First-principles data

With PBE0@PBE, we obtain for Hf2ZrSe6 (C2/m) a calculated minimum direct band gap of 1.891 eV.

Calculations on the (11-20) surface of MgZnO2 (P3m1) (8.2 Å film) with PBE+D3(BJ) yield a calculated minimum direct band gap of 2.115 eV. Experimentally, MgZnO2 (alloy, P63mc) has a band gap of 4.5 eV (film).

With PBE0@PBE, we obtain for a sheet of r-BN (R3m) (2 layers) a calculated minimum direct band gap of 6.659 eV. As measured, BN (hexagonal (h-BN), P63/mmc) has a smallest direct gap of 6.45 eV (film, doped, 300 K, photocurrent excitation spectroscopy).

With DFT-LDA, we obtain for a (110) slab of α-caesium chloride (Pm-3m) (11.5 Å thick) a calculated minimum direct band gap of 4.317 eV. Experimentally, bulk CsCl (Pm-3m) has a band gap of 8.3 eV.

With HSE06 hybrid DFT, we obtain for a sheet of WMoS4 (Pmma) (1 layer) a calculated minimum direct band gap of 2.337 eV. Measurements on bulk WMoS4 (alloy, P63/mmc) find a smallest direct gap of 1.85 eV (photoluminescence).

With r2SCAN meta-GGA, we obtain for a (11-20) slab of TaSi3C4 (P3m1) (6.3 Å thick) a calculated minimum direct band gap of 0.690 eV.

With DFT (PBEsol), we obtain for antifluorite disodium selenide a calculated minimum direct band gap of 1.985 eV.

Calculations on a nanosheet of WMoTe4 (Pmma) (layer count 2) with rev-vdW-DF2 yield a calculated minimum direct band gap of 1.015 eV.

With HSE06@PBE, we obtain for Re3S4Cl (P-1) a calculated minimum direct band gap of 1.994 eV.

With vdW-DF-cx, we obtain for the (11-20) surface of delafossite AgInO2 (R-3m) (6.6 Å film) a calculated minimum direct band gap of 0.601 eV. Experiment gives bulk AgInO2 (3-layer polytype, R-3m) a smallest direct gap of 3.0 eV (powder, diffuse reflectance).

Calculations on a (11-20) slab of Al3P2As (P3m1) (9.8 Å thick) with DFT-LDA yield a calculated minimum direct band gap of 0.990 eV.

Calculations on BaSrF2I2 (P21/m) with HSE06@PBE yield a calculated minimum direct band gap of 5.075 eV.